## BST 50/50 (P4mm, #99), uniaxial strain ∥ [100]: +2.4%
PBE results
unit-cell edge length c: 8.077 Å
mass per unit volume: 5.369 g/cc
average nearest-neighbor distance: 2.085 Å
shortest center-to-vertex distance in the O coordination polyhedron: 1.814 Å
largest O–ligand distance in the first coordination shell: 2.033 Å
strain averaged over the two transverse directions: -0.863 %

## MgCd2S3 (P63mc), +2% biaxial strain in the (10-10) plane
r2SCAN results
unit-cell edge length c: 20.44 Å
mass per unit volume: 3.833 g/cc
average nearest-neighbor distance: 2.510 Å
shortest center-to-vertex distance in the S coordination polyhedron: 2.471 Å
largest S–ligand distance in the first coordination shell: 2.572 Å
εzz (z normal to the (10-10) plane): -2.190 %

## Na6O2BrI (P4/mmm, #123), +1% equibiaxial strain in (100)
PBE results
unit-cell edge length c: 9.443 Å
mass per unit volume: 3.019 g/cc
average nearest-neighbor distance: 2.531 Å
shortest center-to-vertex distance in the I coordination polyhedron: 3.313 Å
largest I–ligand distance in the first coordination shell: 3.385 Å
εzz (z normal to the (100) plane): -0.566 %

## Cu5FBr4 (I4/mmm, #139), at 9 gigapascals
r2SCAN results
remark: doubtful
unit-cell edge length c: 4.964 Å
shortest center-to-vertex distance in the Br coordination polyhedron: 2.404 Å

## CdIn4As4S (R3m, #160), +1.5% equibiaxial strain in (10-10)
r2SCAN results
unit-cell edge length c: 53.28 Å
mass per unit volume: 5.267 g/cc
average nearest-neighbor distance: 2.614 Å
shortest center-to-vertex distance in the As coordination polyhedron: 2.630 Å
largest As–ligand distance in the first coordination shell: 2.686 Å
εzz (z normal to the (10-10) plane): -1.154 %

## GaAl (R-3m, #166)
PBE results
remark: doubtful
unit-cell edge length c: 13.80 Å

## FeCoAl2As2 (R-3m, #166), +2% equibiaxial strain in (11-20)
PBE results
unit-cell edge length c: 21.53 Å
mass per unit volume: 5.752 g/cc
average nearest-neighbor distance: 2.435 Å
shortest center-to-vertex distance in the Co coordination polyhedron: 2.414 Å
largest Co–ligand distance in the first coordination shell: 2.438 Å
εzz (z normal to the (11-20) plane): -2.054 %

## zeta′-Au5Sn, -0.8% equibiaxial strain in (10-10)
r2SCAN results
unit-cell edge length c: 14.32 Å
mass per unit volume: 16.64 g/cc
average nearest-neighbor distance: 2.916 Å
shortest center-to-vertex distance in the Au coordination polyhedron: 2.909 Å
largest Au–ligand distance in the first coordination shell: 3.037 Å
εzz (z normal to the (10-10) plane): 1.236 %
observed: unstrained Au5Sn (ζ', R32): density = 16300 kg/m³; unstrained Au5Sn (R32): a = 5.092, c = 14.333 Å (diffraction)

## Fe2CoNi (P4/mmm, #123), -1% equibiaxial strain in (100)
PBEsol results
unit-cell edge length c: 5.253 Å
mass per unit volume: 8.681 g/cc
average nearest-neighbor distance: 2.429 Å
shortest center-to-vertex distance in the Co coordination polyhedron: 2.428 Å
largest Co–ligand distance in the first coordination shell: 2.934 Å
εzz (z normal to the (100) plane): 2.040 %

## Sr2RuSnO6 (I4/m, #87), uniaxial strain ∥ [100]: +1.2%
PBE results
remark: not the ground state
unit-cell edge length c: 8.174 Å
mass per unit volume: 6.148 g/cc
average nearest-neighbor distance: 2.134 Å
shortest center-to-vertex distance in the O coordination polyhedron: 1.979 Å
largest O–ligand distance in the first coordination shell: 2.108 Å
strain averaged over the two transverse directions: -0.357 %

## Al7Te10 (R32, #155), +0.5% equibiaxial strain in (10-10)
PBEsol results
unit-cell edge length c: 17.98 Å
mass per unit volume: 4.508 g/cc
average nearest-neighbor distance: 2.610 Å
shortest center-to-vertex distance in the Al coordination polyhedron: 2.565 Å
largest Al–ligand distance in the first coordination shell: 2.684 Å
εzz (z normal to the (10-10) plane): -0.282 %
observed: unstrained Al7Te10 (R32): a = 14.395, c = 17.932 Å (crystal structure determination)

## α-Zn3P2 (P42/nmc), -1% biaxial strain in the (100) plane
PBEsol results
unit-cell edge length c: 11.11 Å
mass per unit volume: 4.852 g/cc
average nearest-neighbor distance: 2.334 Å
shortest center-to-vertex distance in the Zn coordination polyhedron: 2.303 Å
largest Zn–ligand distance in the first coordination shell: 2.546 Å
εzz (z normal to the (100) plane): 0.726 %
observed: unstrained Zn3P2 (tetragonal D5_9 type, P42/nmc): density = 4.55 g/cm³; unstrained Zn3P2 (tetragonal, P42/nmc): a = 8.1, c = 11.45 Å

## copper zinc tin sulphide (I-4, #82), uniaxial strain ∥ [100]: +1.5%
PBE results
unit-cell edge length c: 10.88 Å
mass per unit volume: 4.443 g/cc
average nearest-neighbor distance: 2.347 Å
shortest center-to-vertex distance in the Zn coordination polyhedron: 2.370 Å
largest Zn–ligand distance in the first coordination shell: 2.372 Å
strain averaged over the two transverse directions: -0.560 %
observed: unstrained Cu2ZnSnS4 (kesterite, I-4): a = 5.427, c = 10.84 Å; unstrained Cu2ZnSnS4 (tetragonal, I-4): density = 4.49 g/cm³ (directly measured density)

## Au2Co7Sn3 (P3m1)
PBEsol results
remark: doubtful
unit-cell edge length c: 11.28 Å
average Au-site bond length (14 nearest neighbors): 3.047 Å

## Co2NiSi6 (I4/mmm), +1% biaxial strain in the (100) plane
PBE results
unit-cell edge length c: 16.29 Å
mass per unit volume: 4.867 g/cc
average nearest-neighbor distance: 2.318 Å
shortest center-to-vertex distance in the Ni coordination polyhedron: 2.350 Å
largest Ni–ligand distance in the first coordination shell: 2.362 Å
εzz (z normal to the (100) plane): -0.786 %

## matlockite (PbFCl) (P4/nmm, #129), -3% equibiaxial strain in (100)
PBEsol results
unit-cell edge length c: 6.978 Å
mass per unit volume: 7.507 g/cc
average nearest-neighbor distance: 2.661 Å
shortest center-to-vertex distance in the Cl coordination polyhedron: 3.048 Å
largest Cl–ligand distance in the first coordination shell: 3.538 Å
εzz (z normal to the (100) plane): 3.336 %
observed: unstrained PbFCl (matlockite, P4/nmm): a = 4.106, c = 7.23 Å; unstrained PbFCl (matlockite, P4/nmm): density = 7.12 g/cm³ (microbalance)

## PbZrO2Se (P4mm, #99), -2% equibiaxial strain in (100)
PBE results
unit-cell edge length c: 6.036 Å
mass per unit volume: 6.948 g/cc
average nearest-neighbor distance: 2.289 Å
shortest center-to-vertex distance in the Se coordination polyhedron: 2.590 Å
largest Se–ligand distance in the first coordination shell: 2.590 Å
εzz (z normal to the (100) plane): 1.611 %

## Pt2NCl (P-4m2, #115)
PBEsol results
remark: doubtful
unit-cell edge length c: 6.523 Å

## InGaP2 (P3m1, #156), -0.75% equibiaxial strain in (10-10)
PBE results
unit-cell edge length c: 19.77 Å
mass per unit volume: 4.377 g/cc
average nearest-neighbor distance: 2.431 Å
shortest center-to-vertex distance in the In coordination polyhedron: 2.516 Å
largest In–ligand distance in the first coordination shell: 2.561 Å
εzz (z normal to the (10-10) plane): 0.495 %

## Ruddlesden–Popper Sr4Ti3O10, uniaxial strain ∥ [100]: -0.8%
PBEsol results
unit-cell edge length c: 28.09 Å
mass per unit volume: 5.135 g/cc
average nearest-neighbor distance: 2.096 Å
shortest center-to-vertex distance in the O coordination polyhedron: 1.931 Å
largest O–ligand distance in the first coordination shell: 1.987 Å
strain averaged over the two transverse directions: 0.185 %
observed: unstrained Sr4Ti3O10 (Ruddlesden-Popper, I4/mmm): a = 3.9, c = 28.1 Å

## tungsten monophosphide (I41md, #109), uniaxial strain ∥ [100]: +2%
PBEsol results
unit-cell edge length c: 11.03 Å
mass per unit volume: 12.39 g/cc
average nearest-neighbor distance: 2.456 Å
shortest center-to-vertex distance in the W coordination polyhedron: 2.455 Å
largest W–ligand distance in the first coordination shell: 2.466 Å
strain averaged over the two transverse directions: -0.671 %
observed: unstrained WP (MnP-type, Pnma): density = 12.3 g/cm³

## Na4Cl3Br (I4/mmm, #139), -0.75% equibiaxial strain in (100)
PBE results
unit-cell edge length c: 11.45 Å
mass per unit volume: 2.424 g/cc
average nearest-neighbor distance: 2.830 Å
shortest center-to-vertex distance in the Cl coordination polyhedron: 2.775 Å
largest Cl–ligand distance in the first coordination shell: 2.903 Å
εzz (z normal to the (100) plane): 0.381 %

## CsPbBrCl2 (P4/mmm, #123), -3% equibiaxial strain in (100)
r2SCAN results
unit-cell edge length c: 5.780 Å
mass per unit volume: 4.489 g/cc
average nearest-neighbor distance: 3.042 Å
shortest center-to-vertex distance in the Cl coordination polyhedron: 2.747 Å
largest Cl–ligand distance in the first coordination shell: 2.859 Å
εzz (z normal to the (100) plane): 0.952 %

## AlCu (R-3m, #166), +1.6% equibiaxial strain in (10-10)
PBE results
unit-cell edge length c: 12.56 Å
mass per unit volume: 5.363 g/cc
average nearest-neighbor distance: 2.618 Å
shortest center-to-vertex distance in the Al coordination polyhedron: 2.618 Å
largest Al–ligand distance in the first coordination shell: 2.826 Å
εzz (z normal to the (10-10) plane): -1.687 %
observed: unstrained AlCu (body-centered orthorhombic): density = 5.13 g/cm³